Calculated properties

ordered CdSe₀.₅Te₀.₅ [P3m1] / PBE+D3(BJ) / calculated bandgap 0.20 eV
Hf₃Ta₂Se₈Te₂ [P3m1], under an applied pressure of 2 GPa / MS2 / calculated bandgap 0.00 eV
ordered PbHf₀.₅Zr₀.₅O₃ [I4/m] / HSE06@PBE / calculated bandgap 3.14 eV
CuPt-ordered In₀.₅Ga₀.₅Sb, uniaxially strained by -1% along [112̄0] / PET-OMat-S (machine-learned potential) / strain energy 0.582 meV/atom / uniaxial tensile stress (negative in compression) -0.554 GPa
Pb₂CaMoO₆ [Fm3̄m] / revTPSS (remark: doubtful) / directionally averaged hole effective mass (harmonic mean) 1.887 m_e
Cu2SnMoSe6 [R3] / DFT-PBE / mean density of states in a window of roughly ±0.2 eV centred on E_F 0.445 states/eV per atom
Sr₂Ni₂O₅ [P4/mmm] / LAK / mean density of states in a window of roughly ±0.2 eV centred on E_F 0.608 states/eV per atom / spin polarisation of the electronic states near the Fermi level -86.58 % / largest single-site spin moment (m_max) 1.520 Bohr magnetons
ordered Hf₀.₅Ti₀.₅N [P3m1] / DFT-PBE (remark: doubtful: it includes the strain energy of another functional's geometry) / heat of formation -1.81 eV/atom
AgScO2 [R-3m], on the lattice of KScO2 / DFT-PBE / calculated direct gap E_g,dir 1.879 eV
ordered Hg₀.₁₂₅Zn₀.₈₇₅Te [Pm], (010)-plane biaxial strain: +1.5% / DFT (LDA) / calculated direct gap E_g,dir 0.538 eV
Zr₃SnO₈ [R3̄] / PET-OMat-S (machine-learned potential) / V/N 11.8 Å³/atom
SbNbH8 [Cmmm] / optB88-vdW / mean density of states in a window of roughly ±0.2 eV centred on E_F 0.366 states/eV per atom
NaI [Fm-3m], -4.5% uniaxial strain along [111] / DFT-r2SCAN / V/N 33.2 Å³/atom [measured: unstrained NaI (Fm-3m): volume 33.90 Å³/atom (diffraction)]
ceria (CeO₂) / PET-OMat-S (machine-learned potential) / bulk modulus B_0 174 GPa [measured: bulk modulus 220 GPa (fluorite)]
Al4As3Sb [Cm], +1.5% biaxial strain in the (010) plane / HSE06@PBE / calculated direct gap E_g,dir 1.551 eV
WZrS₃Se [P3m1], (0001)-plane biaxial strain: +1.2% / PBE+D3(BJ) / strain energy 3.823 meV/atom / mean biaxial stress (tension positive) 2.566 GPa